We ran r2SCAN+rVV10 on a (100)-oriented surface of MgCdSi2P4 in Pc and found that its E_surf is 0.87 J m⁻².

When Al2Se3 in Cmc2_1 is calculated with r²SCAN, the mass density is 3.77 g/cc and the cohesive energy Ec is 3.95 eV per atom. Measurements on Al2Se3 (defect wurtzite, P63mc) find a density of 3.91 g/cm³. Measurements on Al2Se3 (phase not stated) find a cohesive energy of 3.93 eV per atom (heats of formation).

When ScSbS3 in Pnma is calculated with r²SCAN, the ΔHf is -1.25 eV per atom.

When Sr4YAlO6Cl2 in Pmma is calculated with r2SCAN+rVV10, the calculated electronic band gap is 4.31 eV.

We ran r²SCAN on Cu5Zn8 in I-43m and found that its volume is 12.8 Å3/atom. When it is measured, the volume is 13.46 Å³/atom (diffraction).

When K2Ba5Pt4Zn4C12 in P-3m1 is calculated with r2SCAN+rVV10, the volume is 19.9 Å3/atom.

When Ca2Mg3CdP4 in P-3m1 is calculated with r²SCAN, the shear elastic modulus is 44 GPa and the Young's modulus is 107 GPa.

We ran r²SCAN on Hf2Cu2Ga3 in Cmcm and found that its mass density is 10.34 g/cc, its energy above the lowest-energy combination of other phases is 22 meV per atom, its cohesive energy Ec is 4.58 eV per atom and its DOS at EF is 0.22 per eV per atom.

When Ti3VO6 in R3 is calculated with r²SCAN, the area-weighted mean surface energy from the Wulff construction is 1.42 J m⁻², the Wulff area ratio A_{hkl}/A_total for the dominant form is 47 %, the flatness of the Wulff polyhedron is 1.06, the elongation of the equilibrium morphology is 1, the sphericity Ψ of the equilibrium particle shape is 0.94 and the E_f of a 5 nm nanoparticle is -2.960 eV per atom.

When the (001) surface of BaAlTaO5 in Cmce is calculated with r²SCAN, the ionisation energy is 5.47 eV.

When NdMg5Ni in Cmcm is calculated with r²SCAN, the shear elastic modulus is 24 GPa and the Young's modulus is 62 GPa.

We ran r²SCAN on Ta9Au8C6 in P-3 and found that its volume is 14.5 Å3/atom.

We ran r²SCAN on a (10-13)-oriented surface of TiMoN2 in P6_3/mmc and found that its vacuum work function is 3.60 eV.

We ran r2SCAN+rVV10 on Hf5Pt2Cu3In3Pb2 in Cm and found that its bulk modulus B0 is 127 GPa.

When IrPd20AgGe8Te6 in Cm is calculated with r²SCAN, the ΔHf is -0.40 eV per atom.

We ran r2SCAN+rVV10 on Tl6HgMoP8O16F16 in C2/m and found that its mass density is 4.96 g/cc, its energy above the lowest-energy combination of other phases is 102 meV per atom and its cohesive energy Ec is 4.50 eV per atom.

We ran r2SCAN+U on CdV7F16 in Immm and found that its shear elastic modulus is 27 GPa and its Young's modulus is 76 GPa.

We ran r²SCAN on Li8TaO6 in P-1 and found that its largest atomic magnetic moment is 0.37 μB, its magnetization is 0.00 T and its energy by which FM order is favored over the best competing order is -8 meV per magnetic atom.

We ran r²SCAN on CaY3BiSi3O13 in P-3 and found that its volume is 12.5 Å3/atom.

When Rb2GeBr4 in Pnma is calculated with r²SCAN, the ΔHf is -1.41 eV per atom.

We ran r²SCAN on NaBa2IrO6 in Fm-3m and found that its volume is 14.2 Å3/atom.

When YNiSi in Pnma is calculated with r²SCAN, the magnetic moment per atom is 0.00 μB/atom.

When BiHf17Sn6O48 in P2 is calculated with r²SCAN, the ΔHf is -3.16 eV per atom.

When Rb2MgSiS4 in I-42m is calculated with r2SCAN+rVV10, the volume is 24.9 Å3/atom.

When the (20-23) surface of Pt2ZrAl in P63/mmc is calculated with r²SCAN, the E_surf is 2.07 J m⁻².

When MnAu3Sn4 in P3m1 is calculated with r²SCAN, the bulk modulus B0 is 75 GPa.

When BiMg3Al5Te9 in P1 is calculated with r2SCAN+rVV10, the ΔHf is -0.63 eV per atom.

When LiMgAlS3 in Cc is calculated with r²SCAN, the shear elastic modulus is 22 GPa and the Young's modulus is 59 GPa.

We ran r²SCAN on Hf3Sb2N2 in R-3m and found that its volume is 18.1 Å3/atom.

We ran r2SCAN+rVV10 on a (11-20)-oriented surface of PtSnI6 in R-3 and found that its E_surf is 0.18 J m⁻².

We ran r²SCAN on a (0001)-oriented surface of Mg2Be17 in R-3m and found that its E_surf is 1.83 J m⁻².

We ran r²SCAN on the (111) surface of Li6TlSn8Br24 in C2 (remark: perhaps lowered by a distortion) and found that its E_surf is 0.09 J m⁻².